Computed values

layered perovskite Ta2SrLi2O7 (space group #139), +3% uniaxial strain along [001] by GGA-PBE => electron band mass 0.43 m_e
KLiTa2O6 (potassium lithium tantalum oxide) (space group #146), -1.5% biaxial strain in the (0001) plane by r²SCAN => E_strained − E_unstrained 3.366 meV/atom, average in-plane stress (σ_xx + σ_yy)/2 (tensile > 0) -2.927 GPa
HgZnSSe (space group #160), +0.5% biaxial strain in the (0001) plane by Stillinger-Weber (force field) => atomic volume 24.2 Å3/atom
MoW2GeSi5 (space group #8) by GGA-PBE => atomic volume 13.9 Å3/atom
BiO2 (bismuth oxide) (space group #136), at 4 GPa by DFT-LDA => calculated band gap 0.00 eV; vs lab value: BiO2 (C2/c) at ambient pressure: band gap 2.0 eV (powder)
ZrTi5N6 (zirconium titanium nitride) (space group #12) by GGA-PBEsol => near-Fermi-level density of states (DOS, window half-width ≈ 0.4 eV) 0.422 states/eV per atom
InS (indium sulfide) (space group #186) by PBE+D3(BJ) => calculated band gap 0.75 eV; vs lab value: InS (orthorhombic, Pnnm): band gap 1.9 eV
ordered Mg0.5Cd0.5Se (space group #156) by GGA-PBEsol => Debye temperature from elastic wave velocities 200.4 K